- BaCdAsF in P4/nmm, +3% uniaxial strain along [001], other dimensions held: DFT (PBEsol) me* 0.25 m_e
- monoclinic strontium aluminum tantalate in C2/m, no. 12: HSE06@PBE theoretical band gap Eg 5.52 eV
- rhombohedral Al-Cu compound AlCu in R3̄m, no. 166: optB88-vdW atomic volume 14.0 Å^3/atom [lab value: AlCu (C2/m): volume = 14.03 Å³/atom (diffraction)]
- cubic HfSc₃N₄ (hafnium scandium nitride) in Pm3̄m, no. 221, +3% uniaxial deformation along [001], cell otherwise fixed: DFT (PBE) theoretical band gap Eg 0.00 eV
- cubic ordered InSb₀.₂₅P₀.₇₅ in P4̄3m, no. 215: r2SCAN meta-GGA G_Hill 30.54 GPa, Young's modulus (Voigt–Reuss–Hill average) 78.57 GPa, elastic stiffness coefficient c11 88.32 GPa, elastic stiffness coefficient c12 47.75 GPa, elastic stiffness coefficient c44 40.18 GPa
- hexagonal BaSnS₃ (barium tin sulfide) in P6₃/mmc, no. 194: PET-OMat-S (machine-learned potential) (remark: without LO-TO splitting) maximum zone-center phonon frequency (no LO-TO splitting) 324 1/cm
- monoclinic manganese(II) metavanadate in C2/m, no. 12: HSE06 hybrid DFT net spin moment 0.56 μB/atom
- trigonal GeMoO₆Sr in P312, no. 149: DFT (PBE) length of lattice vector a 5.151 Å, c 5.405 Å, crystallographic density Dx 4.709 g/cc, avg. NN distance rNN 1.996 Å
- Sr4MgTi3O10 in Cm: DFT (PBEsol) minimum nearest-neighbour distance for Ti 1.812 Å
- hexagonal La-Y-Rh-Al compound LaYRh₆Al₄ in P6/mmm, no. 191: PET-OMat-S (machine-learned potential) (remark: without LO-TO splitting) maximum zone-center phonon frequency (no LO-TO splitting) 413 1/cm
- hexagonal CF₅Y₃ in P6̄2m, no. 189: DFT (PBEsol) me* 0.66 m_e
- hexagonal WCrAlC (tungsten chromium aluminum carbide) in P6₃mc, no. 186: MACE-MPA-0 (machine-learned potential) (remark: without LO-TO splitting) maximum zone-center phonon frequency (no LO-TO splitting) 529 1/cm